ScCoSn (Fmmm)
functional: PBEsol
lowest ω_opt(Γ) (< 0 if imaginary): 104.3 cm⁻¹

ScNbSi2 (Pmn21, orthorhombic)
functional: LDA
remark: doubtful: it includes the strain energy of another functional's geometry
ΔHf: -0.82 eV atom⁻¹

TiTa4VC4 (C2/m)
functional: PET-OMAD-S (machine-learned potential)
compression modulus: 236 GPa

Co4Cu (Immm, orthorhombic)
functional: PET-OMat-S (machine-learned potential)
lowest ω_opt(Γ) (< 0 if imaginary): 107.4 cm⁻¹

AuCuIn4 (I422, tetragonal), (100) surface plane, thickness t = 13.6 Å
functional: vdW-DF-cx
work function Φ: 3.94 eV

Ni2GeSi (P21/m, monoclinic)
functional: SevenNet-l3i5 (machine-learned potential)
remark: without LO-TO splitting
ω_max(Γ): 359 cm⁻¹

MgMnN2 (I-42d, tetragonal), (110) surface plane, thickness t = 9.6 Å
functional: PBEsol
remark: doubtful
average nearest-neighbour interatomic distance: 1.816 angstrom
distance between the top and bottom atomic planes of the slab: 8.323 angstrom
min. internuclear distance: 1.645 angstrom

NaCrSe2 (R-3m, rhombohedral), (11-20) surface plane, thickness t = 5.6 Å
functional: PBE
remark: doubtful: it includes the strain energy of another functional's geometry
surface energy σ: 0.65 J/m2

2H-tungsten telluride (P63/mmc, hexagonal)
functional: rev-vdW-DF2
mean atomic volume: 25.7 Å3/atom

theta-Al2Cu (I4/mcm, tetragonal), (101) surface plane, thickness t = 9.5 Å
functional: PBE
electronic density of states near the Fermi level (within about 0.2 eV): 0.401 states/eV per atom

Ga3Al2P2As3 (R3m, rhombohedral), neutral antisite Ga on the P sublattice (next to 4 Al), supercell of 30 atoms
functional: PBE
average outward relaxation of the first-neighbor shell around the defect: 0.069 angstrom
displacement d_max of the most displaced host atom: 0.102 angstrom

L12 Ni3Fe (Pm-3m, cubic)
functional: vdW-DF-C09
electronic density of states near the Fermi level (within about 0.2 eV): 0.745 states/eV per atom
spin polarization near EF: -57.68 %
max. atomic spin moment ms: 2.751 μ_B
observed: ordered moment 2.75 μB (for Fe, neutron diffraction)

Ti2CO2 (I-4m2, tetragonal), 2D form, 3L
functional: PBE+D3(BJ)
computed band gap: 0.94 eV

bismuth (Bi), (0001)-oriented slab, ca. 8 Å thick
functional: r²SCAN
electronic density of states near the Fermi level (within about 0.2 eV): 0.093 states/eV per atom

Bi2Sb2Se3TeS2 (Pm, monoclinic)
functional: PBE+D3(BJ)
mean Te–neighbor distance (3 nearest neighbors): 3.010 angstrom
mean S–neighbor distance (3 nearest neighbors): 2.706 angstrom

1T-titanium diselenide, 2D form, 3L
functional: LDA
work function Φ: 5.64 eV

InMo7 (Im-3m, cubic)
functional: PET-OMat-S (machine-learned potential)
modulus of rigidity (Hill average): 76.87 GPa
E_Hill: 206.1 GPa
C11: 294.6 GPa
C12: 176.3 GPa
C44: 91.56 GPa
frequency of the highest optical mode at Γ in the computed cell: 279.9 cm⁻¹

Pb3HgSeTe3 (Amm2, orthorhombic), (010) surface plane, thickness t = 12.1 Å
functional: PBE
EA: 3.56 eV

MoSi4C5 (P3m1, trigonal), neutral missing Mo atom, supercell of 40 atoms
functional: PBEsol
average outward relaxation of the first-neighbor shell around the defect: 0.129 angstrom
displacement d_max of the most displaced host atom: 0.161 angstrom

PdPt2Ni12 (C2/m)
functional: PBE
electronic density of states near the Fermi level (within about 0.4 eV): 1.515 states/eV per atom
spin polarization near EF: -65.70 %
max. atomic spin moment ms: 0.752 μ_B
mixing energy relative to PdNi4 and PtNi4 in the R-3m structure: -1.906 meV/atom

HfRe2 (P63/mmc, hexagonal)
functional: MACE-MPA-0 (machine-learned potential)
mean atomic volume: 17.3 Å3/atom

SnGeSeTe (Pmc21), sheet, 4 layers
functional: HSE06@PBE
remark: doubtful
EA: 3.47 eV

CsCl-type CsI (Pm-3m), (110) surface, 6.6 Å film
functional: PBE+rVV10L
ionisation energy: 5.03 eV
observed: CsI (Pm-3m): ionisation energy 6.45 eV (photoelectric threshold)

Ti4Si3Ge (Fmmm, orthorhombic), Zr substitutional on Ti (site 2 of 2), on 1 of 16 sublattice sites
functional: r²SCAN
electronic density of states near the Fermi level (within about 0.4 eV): 0.555 states/eV per atom

Ge2As2O (Cmc21)
functional: PBEsol
directionally averaged hole effective mass (harmonic mean): 0.365 m0

CdGeBr2Cl4, 2D form
functional: HSEsol
remark: doubtful: it includes the strain energy of another functional's geometry
mixing enthalpy ΔH_mix with respect to CdGeBr6 and CdGeCl6 in the same 2D structure: 2.285 meV/atom

CsCl-type ScRu
functional: PBEsol
electronic density of states near the Fermi level (within about 0.2 eV): 0.907 states/eV per atom
mean carrier speed at the Fermi energy: 5.265 10⁵ m/s

PdNi5 (P2/m, monoclinic), (001) surface plane, thickness t = 18.3 Å
functional: MACE-MPA-0 (machine-learned potential)
surface energy σ: 2.40 J/m2

AlB2-type hafnium diboride, neutral missing Hf atom, +1.6% biaxial strain in the (0001) plane, 24-atom supercell
functional: PBEsol
electronic density of states near the Fermi level (within about 0.4 eV): 0.157 states/eV per atom

β-cristobalite silicon dioxide (I-42d, tetragonal), (110) surface plane, thickness t = 8.8 Å
functional: PBE
remark: doubtful: it includes the strain energy of another functional's geometry
surface energy σ: 1.87 J/m2
observed: SiO2 (amorphous): mean surface energy 0.26 J/m² (siloxane (Si-O-Si) surface)

aluminum nitride (AlN) (P-6m2, hexagonal), 2D form, 4L
functional: rVV10
average nearest-neighbour interatomic distance: 1.814 angstrom
distance between the outermost atomic planes: 9.062 angstrom
average layer spacing d_avg: 3.015 angstrom

Ca12Bi2PSb3O3 (Fmm2)
functional: PBE
remark: doubtful: it includes the strain energy of another functional's geometry
mixing energy relative to Ca4BiSbO and Ca4PSbO in the I4mm structure: 6.668 meV/atom